Calculated properties

ordered VTa0.5Nb0.5O4 (space group C2/m, no. 12) (under uniaxial strain of +1.5% in the [100] direction) was studied in PBE, where its theoretical VBM–CBM gap equals 0.00 eV.

AgInCl4 (space group C2/m) (+1.5% biaxial strain in the (100) plane) was studied in LDA, where its theoretical VBM–CBM gap equals 1.51 eV.

Within PBE, GeSi2N4 (space group Pm, no. 6) (biaxially strained by -1.5% in the (010) plane) is found to have an a of 7.668 Å, a lattice parameter b of 3.004 Å, a cell length c of 7.698 Å, a density ρ of 3.984 g/cm^3, an average nearest-neighbor distance of 1.743 Å and a shortest Ge nearest-neighbour distance of 1.812 Å.

Within r2SCAN, ordered GeS0.5Se0.25Te0.25 (space group Pmmm, no. 47) is found to have a density ρ of 5.261 g/cm^3, an average nearest-neighbor distance of 2.778 Å, an a of 3.968 Å, a lattice parameter b of 5.628 Å, a cell length c of 7.931 Å and a mean Ge-site bond distance (CN = 6) of 2.808 Å.

YInAl2O6 (space group R32) was studied in MACE-MPA-0 (machine-learned potential), where its min. optical phonon freq. at Γ (imag. as negative) equals -110.8 cm^-1.

In experiments on NbC (Fm-3m), the volume is 11.16 Å³/atom (diffraction). rock-salt NbC was studied in PBE, where its V/N equals 11.4 Å³/atom.

BaPbZr2O6 (space group P4/mmm) (+3% uniaxial strain along [110]) was studied in PBE, where its average electron effective mass equals 0.47 m0.

Within PBEsol, ordered Ga0.25Al0.75Sb (space group Pmm2, no. 25) (4 GPa) (remark: doubtful: the k-mesh, or the interpolation on it, may be too coarse) is found to have a density of states within about 0.2 eV of the Fermi energy of 0.478 states/eV per atom.

Within PBEsol, ordered Sn0.25Si0.75 (space group P-3m1, no. 164) (biaxially strained by -1% in the (10-10) plane) is found to have an E(ε) − E(0) of 2.184 meV/atom and a mean biaxial stress (tension positive) of -1.562 GPa.

Measurements on TaN (phase not stated) find a formation enthalpy of -252 kJ/mol (298 K). TaN (space group P-62m, no. 189) was studied in r2SCAN, where its enthalpy of formation equals -1.37 eV atom⁻¹.

An ultrathin sheet of GaTlSSe was studied in r2SCAN (remark: doubtful), where its VBM depth below vacuum equals 5.24 eV.

GaSb (space group P6_3mc, no. 186) (using the InSb cell parameters) was studied in PBE+D3 (remark: doubtful: the pseudopotential, basis or grid may have caused an error), where its min. optical phonon freq. at Γ (imag. as negative) equals 79.83 cm^-1.

InB3N4 (space group P-43m, no. 215) was studied in PET-OMat-S (machine-learned potential), where its V/N equals 8.2 Å³/atom.

Al8NiTiPt2Co4 (space group Imm2, no. 44) (biaxially strained by +3% in the (001) plane) was studied in PBE, where its density of states within about 0.4 eV of the Fermi energy equals 0.555 states/eV per atom, its E(ε) − E(0) equals 16.37 meV/atom and its mean biaxial stress (tension positive) equals 6.336 GPa.

AlTi2N3 (space group P-3m1, no. 164) (8 GPa) was studied in PBE, where its V/N equals 9.0 Å³/atom.

Within PBE, BiLi6SbO8 (space group P2, no. 3) is found to have a V/N of 10.5 Å³/atom.

Within MACE-MPA-0 (machine-learned potential), Zr3O (space group P6322) (-1% uniaxial strain along [11-20]) is found to have an E(ε) − E(0) of 0.862 meV/atom and an applied uniaxial stress (σ > 0 for tension) of -1.484 GPa.

ordered AlP0.2As0.6Sb0.2 (space group R3m, no. 160) was studied in PBE+D3 (remark: doubtful: it includes the strain energy of another functional's geometry), where its enthalpy of formation equals -0.43 eV atom⁻¹.

Within HSE06, Ti2LaKO6 (space group I-42m, no. 121) (biaxially strained by +1.5% in the (001) plane) is found to have a theoretical VBM–CBM gap of 3.36 eV.

YSc2AlN4 (space group Cm) (+0.75% biaxial strain in the (100) plane) was studied in PBEsol, where its E(ε) − E(0) equals 1.586 meV/atom and its mean biaxial stress (tension positive) equals 3.119 GPa.

α-Ta (biaxially strained by +1.5% in the (001) plane) was studied in WC, where its density of states within about 0.2 eV of the Fermi energy equals 1.348 states/eV per atom, its ⟨vF⟩ equals 5.924 10⁵ m/s, its E(ε) − E(0) equals 5.621 meV/atom and its mean biaxial stress (tension positive) equals 3.354 GPa.

Within MACE-MPA-0 (machine-learned potential), InCl (space group Cmcm, no. 63) is found to have a min. optical phonon freq. at Γ (imag. as negative) of 19.73 cm^-1.

ordered Cd0.75Zn0.25Se (space group Pm, no. 6) (8 GPa) was studied in LDA, where its theoretical Eg (direct) equals 0.981 eV.

ordered In0.25Ga0.125Al0.625N (space group P3m1, no. 156) (biaxially strained by +0.8% in the (0001) plane) was studied in HSE06@PBE, where its theoretical Eg (direct) equals 2.048 eV.

Within r2SCAN, CrMn5O8 (space group P1, no. 1) is found to have a net magnetic moment μ of 0.07 μB/atom.

Fe5Co2Pd2Pt (space group Amm2) was studied in EAM (force field) (remark: doubtful: it relaxed to a cell whose proportions differ from the given one's by over 8%), where its V/N equals 12.2 Å³/atom.

An ultrathin sheet of PtSe2 was studied in r2SCAN, where its average electron effective mass equals 0.31 m0.

When CsPbCl1.5Br1.5 (alloy, Pnma) is measured, the band gap is 2.6 eV (diffuse reflectance). Within HSE06, ordered CsPbCl1.5Br1.5 (space group P-4m2, no. 115) is found to have a theoretical Eg (direct) of 2.367 eV.

Within PBEsol+D3(BJ), In3P2As (space group Pmn2_1, no. 31) (remark: doubtful: the gap is so narrow that the bands may be crossed or inverted) is found to have a theoretical VBM–CBM gap of 0.09 eV.

ordered Zr0.5Ti0.5N (space group P-6m2, no. 187) (biaxially strained by +1.5% in the (0001) plane) was studied in LDA, where its V/N equals 10.5 Å³/atom.

Within PET-MAD-S 1.6 (machine-learned potential), NbMoN2 (space group P-3m1) (-1.2% biaxial strain in the (10-10) plane) is found to have an E(ε) − E(0) of 5.857 meV/atom and a mean biaxial stress (tension positive) of -7.362 GPa.

Within r2SCAN, Cs2AgSbI6 (space group P4/mmm) (-0.75% uniaxial strain along [110]) is found to have a theoretical VBM–CBM gap of 0.00 eV.